PW91 run on Ru3Ir2Co intermetallic (P-3m1) finished: magnetic moment = 0.23 μB per atom
PBEsol+U run on GdZnTl (P63/mmc) finished: magnetic moment = 2.48 μB per atom
r2SCAN+rVV10 run on Fe3Rh intermetallic (Fm-3m), fixed Fe3Al cell finished: magnetic moment = 2.34 μB per atom; vs experiment: unstrained Fe0.75Rh0.25 (alloy): saturation moment per atom 2.39 μB (0 K)
PBE run on RuCo3Si4 (R3), -0.75% biaxial strain in the (0001) plane finished: magnetic moment = 0.12 μB per atom
WC run on Fe2CoPd5 intermetallic (P4/mmm), -1.5% (100) biaxial strain finished: magnetic moment = 1.21 μB per atom
PW91 run on tetrataenite (FeNi) finished: magnetic moment = 1.59 μB per atom; vs experiment: FeNi (alloy, Fm-3m): saturation moment per atom 1.64 μB (magnetic induction)
PBE run on VMnCoGa (P-43m) finished: magnetic moment = 0.03 μB per atom; vs experiment: VMnCoGa (alloy, Fm-3m): saturation moment per atom 0.0925 μB (5 K, magnetization)
HSE06 run on WVO4 (P2/m) finished: magnetic moment = 0.00 μB per atom
PBE run on manganese copper cobalt germanide Mn2CuCoGe2 (P-6m2), +1.6% strain along the [1-100] axis, no transverse cell relaxation finished: magnetic moment = 1.02 μB per atom
PBE run on LaSnRuTiO6 (F-43m) finished: magnetic moment = 0.10 μB per atom
PBEsol run on nickel zinc oxide NiZn5O6 (P3m1), +1% (0001) biaxial strain finished: magnetic moment = 0.17 μB per atom
PBE+U run on lithium copper vanadium oxide Li3CuV2O6 (C2/m) finished: magnetic moment = 0.17 μB per atom